r2SCAN gives WGe2SiO8 [P3m1, no. 156] (remark: doubtful: it includes the strain energy of another functional's geometry) a formation energy of -1.77 eV per atom.
MACE-MPA-0 (machine-learned potential) gives ZrCrN2 [P-6m2, no. 187] a formation energy of -0.72 eV per atom.
PET-OMat-S (machine-learned potential) predicts that Y3Sc2AlN6 [P3m1] has a formation energy of -1.64 eV per atom.
PBE+U predicts that K2MnO2 [Ibam, no. 72] has a formation energy of -1.64 eV per atom.
PBEsol gives BaZnF4 (barium zinc fluoride) [Cmc21, no. 36] a formation energy of -3.11 eV per atom.
PET-OMat-S (machine-learned potential) gives FeCoNi [Imm2, no. 44] a formation energy of 0.00 eV per atom.
PET-OMat-S (machine-learned potential) predicts that Al4In7GaN12 [P3m1, no. 156] has a formation energy of -0.40 eV per atom.
r2SCAN predicts that WSi2 [P6/mmm] has a formation energy of 0.44 eV per atom. In experiments on WSi2 (I4/mmm), the formation enthalpy is -92.885 kJ/mol.
PBE gives AuAlH4 [Cmmm] (remark: doubtful: it includes the strain energy of another functional's geometry) a formation energy of 0.24 eV per atom.
PBEsol gives ZrN [P63/mmc] a formation energy of -1.93 eV per atom. Experiment gives ZrN (Fm-3m) a formation enthalpy of -365.3 kJ/mol (298 K, NIST-JANAF thermochemical tables).
r2SCAN gives PbMgS2 [R-3m] (remark: doubtful: it includes the strain energy of another functional's geometry) a formation energy of -1.11 eV per atom.
PBEsol gives SnWO5 [I4mm, no. 107] a formation energy of -1.76 eV per atom.